Computed values

ordered InP0.375Sb0.625 (Cm), Cm order with 29% unlike pairs; DFT-HSE06; calculated band gap: 0.34 eV
hexagonal close-packed aluminum, +1.8% shear strain between [0001] and [11-20]; SevenNet-l3i5 (machine-learned potential); strain energy per atom: 0.229 meV/atom; shear stress: 0.243 GPa
titanium ditelluride (P63mc); rev-vdW-DF2; average DOS within approximately ±0.2 eV of the Fermi level: 0.519 states/eV per atom
Sr2PtHg (R3m); PET-MAD-S 1.6 (machine-learned potential) (remark: without LO-TO splitting); highest optical phonon frequency at Γ: 135 cm⁻¹
TaRu2Al2Ge (I4/mmm); DFT-HSE06; average DOS within approximately ±0.4 eV of the Fermi level: 0.281 states/eV per atom
tetragonal SZO (I4/mcm), at 12 GPa; DFT-PBEsol; mean atomic volume: 12.8 Å^3/atom [measured: SrZrO3 (Pnma) at ambient pressure: volume = 13.79 Å³/atom (diffraction)]
C18H10Cl2 (P-1), at 2 GPa; rVV10 (remark: doubtful: two programs disagree under rVV10); harmonic average of the effective mass of holes over crystal directions: 2.375 m₀
Ca2CdO3 (C2/m); revTPSS (remark: doubtful: it includes the strain energy of another functional's geometry); formation energy: -2.36 eV/atom